Simulation summary

tetragonal ZnNi2AuN (P4/mmm, no. 123) by DFT-PBEsol → resistivity times mean free path, ρλ (in the basal plane) 15.44 10⁻¹⁶ Ω m², resistivity times mean free path, ρλ (along c) 10.67 10⁻¹⁶ Ω m², Poisson's ratio (Hill average) 0.374, longitudinal speed of sound in a polycrystal 4.844 km/s, transverse speed of sound in a polycrystal 2.171 km/s, elastic Debye temperature 323.2 K
Na2RuBr6 (R-3) by r2SCAN+rVV10 (remark: without LO-TO splitting) → highest zone-center phonon frequency 227 cm-1
tetragonal MoPtZn (P4mm, no. 99) by DFT-PBEsol → resistivity times mean free path, ρλ (in the basal plane) 9.129 10⁻¹⁶ Ω m², resistivity times mean free path, ρλ (along c) 15.47 10⁻¹⁶ Ω m², Poisson's ratio (Hill average) 0.286, longitudinal speed of sound in a polycrystal 4.963 km/s, transverse speed of sound in a polycrystal 2.715 km/s, elastic Debye temperature 369.5 K
tetragonal Ir2InSn (P4/mmm, no. 123) by DFT (LDA) (remark: doubtful) → mean Fermi velocity 8.789 10⁵ m/s
rhombohedral SrAg2Ga (R-3m, no. 166) by SevenNet-0 (machine-learned potential) → lowest optical phonon at the zone centre (negative if imaginary) 55.04 cm⁻¹
TiCoAgCu (F-43m) by MS-PBEl → computed band gap 0.00 eV
CaMn2P2 (P-3m1), +1.5% uniaxial strain along [0001] by DFT-r2SCAN → density of states within about 0.2 eV of the Fermi level 0.651 states/eV per atom, spin polarisation near the Fermi level -13.03 %, largest spin moment on one atom 3.011 μB, energy relative to the unstrained cell 1.304 meV/atom, uniaxial stress, positive in tension 1.541 GPa; vs measured: unstrained CaMn2P2 (P-3m1): ordered moment = 4.2 μB (single crystal, for Mn, 6 K, single-crystal neutron diffraction)
monoclinic CdZnTe2 (Cm, no. 8) by DFT-HSE06 → density 5.612 g/cm³, mean distance to the nearest neighbour 2.707 Å, lattice constant a 14.87 Å, lattice constant b 4.480 Å, lattice constant c 7.805 Å, β of the conventional cell 99.81 °
triclinic BeInAlTeSe3 (P1, no. 1), under 6 GPa by TASK → computed band gap 2.36 eV
tetragonal Ti2VZn (P4/mmm, no. 123) by MACE-MPA-0 (machine-learned potential) → elastic constant C44 55.82 GPa, Poisson's ratio (Hill average) 0.300, longitudinal speed of sound in a polycrystal 5.321 km/s, transverse speed of sound in a polycrystal 2.845 km/s, elastic Debye temperature 379.5 K
CsAgTe (P-6m2) by DFT-PBEsol → volume 36.0 Å³/atom
orthorhombic Ti2HfN3 (Immm, no. 71) by DFT-PBEsol → density of states within about 0.2 eV of the Fermi level 0.400 states/eV per atom, shear modulus (Hill average) 180.4 GPa, Young's modulus (Hill average) 446.7 GPa, Drude plasma energy (mean over directions) 7.113 eV, resistivity times mean free path, ρλ (mean over directions) 7.183 10⁻¹⁶ Ω m², Poisson's ratio (Hill average) 0.238
orthorhombic Ba3BrCl5 (Amm2, no. 38) by DFT-PBEsol → mean electron effective mass 0.61 m_e
cubic Zr3Ga (Pm-3m, no. 221) by SCAN+rVV10 → computed band gap 0.00 eV
hexagonal CsKPdGe2 (P-6m2, no. 187), (10-10) plane strained biaxially by -1% by SOGGA → lowest optical phonon at the zone centre (negative if imaginary) -28.74 cm⁻¹
Te4Sb3AsCl4 (Cm), -1% biaxial strain in the (001) plane by rVV10 → computed smallest direct gap 0.735 eV